First-principles data

orthorhombic PtSi [Pnma, orthorhombic], (010) facet, 9.0 Å thick by r2SCAN+rVV10 (remark: doubtful: it includes the strain energy of another functional's geometry) => E_surf 1.85 J/m^2
SrPd5 [P6/mmm, hexagonal] by DFT-PBEsol => atomic volume 18.1 A^3/atom [measured: volume = 18.66 Å³/atom (diffraction)]
Mn2NiO3 [P-3m1, trigonal] by DFT-PBEsol => a-axis lattice constant 3.076 Å, cell length c 7.170 Å, density 6.120 g/cm³, mean NN distance 2.117 Å, shortest interatomic distance 2.092 Å
ordered In0.5Ga0.5S [R3m, rhombohedral], two-dimensional crystal, N = 4 layers by PBE+D3(BJ) (remark: doubtful) => IP 5.02 eV
Li2CdSiGe2 [R3m, rhombohedral], (11-20) facet, 4.3 Å thick by DFT-PBE => calculated minimum vertical band gap 0.505 eV
WMn2B4 [Immm, orthorhombic], (010) facet, 4.6 Å thick by DFT-r2SCAN => net spin moment 0.66 μ_B/atom
CrSBr, two-dimensional crystal by DFT-r2SCAN => max. atomic spin moment ms 3.000 μ_B
GaSe, two-dimensional crystal by PBE+D3(BJ) => IP 5.84 eV
TaSe2, Y substituting for Ta in a sheet, 14.3% Y by DFT-PBE => workfunction 5.53 eV
ordered Ga0.5Sc0.5N [P-4m2, tetragonal], neutral missing N atom, 32-atom cell, chemical potentials of the pure elements by DFT-PBE => defect formation enthalpy ΔHf 2.76 eV
Cs4SnPb3I12 [Pm, monoclinic] by PBE0 (remark: doubtful: it includes the strain energy of another functional's geometry) => energy relative to the composition-weighted average of CsPbI3 and CsSnI3 in their Pnma forms 0.157 meV per atom
LiCu2Sn [P6_3/mmc, hexagonal] by DFT-PBE => formation energy per atom -0.15 eV/atom